Task: estimate the PBE result for SnHfCa2Te6 in P-3m1 (at 3 GPa).
Answer: unit-cell edge length a 7.775 Å, cell parameter along the c axis 5.742 Å, density 6.314 g cm⁻³, mean nearest-neighbour distance 3.014 Å and average distance from the Ca site to its 12 nearest neighbors 3.677 Å

Task: estimate the PBE result for NiAgAsBr in R3m (at 3 GPa).
Answer: electronic density of states near the Fermi level (within about 0.2 eV) 0.630 states/eV per atom and avg. Fermi velocity v_F 3.390 10⁵ m/s

Q: What does PBEsol give for 21R-SiC in R3m (+0.5% uniaxial strain along [0001])?
A: The unit-cell edge length a is 3.079 Å, the cell parameter along the c axis is 53.16 Å, the density is 3.203 g cm⁻³, the mean nearest-neighbour distance is 1.888 Å, the minimum first-shell coordination distance d_min of Si is 1.887 Å and the longest Si bond length in the first coordination shell is 1.901 Å.
As measured, unstrained SiC (21R, R3m) has a = 3.073, c = 52.78 Å. As measured, unstrained SiC (2H wurtzite, P63mc) has a density of 3.2 g/cm³ (single crystal, X-ray density, X-ray diffraction).

Task: estimate the PBEsol result for ZrS in P4/nmm.
Answer: V/N 17 Å3/atom
In the lab, ZrS (P4/nmm) shows a volume of 19.88 Å³/atom (diffraction).

Q: What does PBEsol give for Pt9Re in P-6m2?
A: The V/N is 15 Å3/atom.

Q: What does revPBE+D3(BJ) give for cubic LaAlO3 in Pm-3m (+1% biaxial strain in the (001) plane)?
A: The wavenumber of the lowest-lying optical phonon at the Brillouin zone centre (negative if imaginary) is 164.3 1/cm.

Task: estimate the revTPSS result for Ni2YGe2 in I4/mmm.
Answer: electronic density of states near the Fermi level (within about 0.2 eV) 0.647 states/eV per atom

Task: estimate the PBE result for TiFe2O5 in Cmc21 (+3% uniaxial strain along [100]).
Answer: net spin moment 0.0 μB/atom

Task: estimate the MACE-MPA-0 (machine-learned potential) result for Al2SbBi in R3m (remark: without LO-TO splitting).
Answer: ω_max(Γ) 267 1/cm

Q: What does WC give for TiZrN2 in P-6m2 (started as P3m1) (remark: doubtful)?
A: The avg. Fermi velocity v_F is 4.172 10⁵ m/s.

Q: What does r²SCAN give for Al3Ga2Sb5 in R3m?
A: The hole effective mass (harmonic mean over directions) is 0.134 mₑ.

Q: What does r²SCAN give for PdLi in P-6m2 (+3% biaxial strain in the (10-10) plane)?
A: The computed band-gap energy is 0.0 eV.